First-principles data

Calculations on KVF₄ [No. 59] with PBE+U yield a lattice constant a of 7.763 Å, a lattice constant b of 7.770 Å and a lattice constant c of 6.163 Å.
Calculations on OsSb2 [Pnnm] (-1% uniaxial strain along [100]) with DFT (r2SCAN) yield a lattice constant a of 5.906 Å, a lattice constant b of 6.739 Å, a lattice constant c of 3.254 Å, a density of 11.12 g/cm³, a mean distance to the nearest neighbour of 2.641 Å and a shortest distance from Sb to its first shell of neighbours of 2.641 Å. In experiments on OsSb2 (Pnnm), a = 5.912, b = 6.653, c = 3.196 Å (diffraction, on the paper's own axes). In experiments on unstrained OsSb2 (loellingite, Pnnm), the density is 11.45 g/cm³.
With PBE+D3(BJ), we obtain for Mo₃ReS₈ [No. 44] (-1.5% uniaxial strain along [100]) a lattice constant a of 3.086 Å, a lattice constant b of 24.18 Å, a lattice constant c of 5.470 Å, a density of 5.944 g/cm³, a mean distance to the nearest neighbour of 2.388 Å and a shortest distance from Mo to its first shell of neighbours of 2.389 Å.
With DFT-PBE, we obtain for cubic BaCl2 [Fm-3m] a lattice constant a of 7.371 Å, a density of 3.453 g/cm³, a mean distance to the nearest neighbour of 3.192 Å, a shortest distance from Cl to its first shell of neighbours of 3.192 Å and a longest distance from Cl to its first shell of neighbours of 3.192 Å. Experiment gives it a = 7.34 Å (fluorite). Experiment gives BaCl2 (Pnma) a density of 3.87 g/cm³.
With DFT-PBE, we obtain for Mg₁₂LuMn₄Al₁₂ [No. 121] a lattice constant a of 10.26 Å and a lattice constant c of 10.28 Å.
With DFT-PBEsol, we obtain for TiMo₃Ge₈ [No. 6] (-3% uniaxial strain along [100]) a lattice constant a of 6.179 Å, a lattice constant b of 3.454 Å, a lattice constant c of 8.688 Å, a density of 8.211 g/cm³, a mean distance to the nearest neighbour of 2.576 Å and a shortest distance from Mo to its first shell of neighbours of 2.555 Å.
Calculations on W₂SSe₃ [No. 156] with r2SCAN+D3(BJ) yield a lattice constant a of 3.263 Å, a lattice constant c of 12.90 Å, a density of 8.883 g/cm³ and a mean distance to the nearest neighbour of 2.488 Å.
With DFT-PBEsol, we obtain for zabuyelite (Li₂CO₃) (+0.8% biaxial strain in the (001) plane) a lattice constant a of 8.420 Å, a lattice constant b of 5.030 Å, a lattice constant c of 6.115 Å, a density of 2.103 g/cm³, a mean distance to the nearest neighbour of 1.496 Å and a shortest distance from O to its first shell of neighbours of 1.282 Å. Experimentally, Li2CO3 (C2/c) has a = 8.345, b = 4.975, c = 6.16 Å (4 K, neutron powder diffraction, on the paper's own axes). Experimentally, unstrained Li2CO3 (C2/c) has a density of 2.11 g/cm³ (273 K).
With DFT-PBEsol, we obtain for Fe₃Co₄PtNi₄ [No. 25] a lattice constant a of 3.525 Å, a lattice constant b of 3.537 Å, a lattice constant c of 10.69 Å, a density of 10.38 g/cm³ and a mean distance to the nearest neighbour of 2.472 Å.
With DFT-PBEsol, we obtain for HfTiVN₃ [No. 107] (-1.2% biaxial strain in the (001) plane) a lattice constant a of 2.995 Å, a lattice constant c of 12.99 Å, a density of 9.097 g/cm³, a mean distance to the nearest neighbour of 2.052 Å, a shortest distance from Ti to its first shell of neighbours of 1.996 Å and a longest distance from Ti to its first shell of neighbours of 2.313 Å.
With DFT (r2SCAN), we obtain for AgCu₄Al₅ [No. 12] (+3.6% uniaxial strain along [010]) a lattice constant a of 12.21 Å, a lattice constant b of 4.208 Å, a lattice constant c of 6.955 Å, a density of 5.625 g/cm³, a mean distance to the nearest neighbour of 2.477 Å and a shortest distance from Ag to its first shell of neighbours of 2.631 Å.
Calculations on Ca5Fe17Ge8 [Amm2] with DFT-PBE yield a lattice constant a of 4.054 Å, a lattice constant b of 26.04 Å and a lattice constant c of 9.088 Å.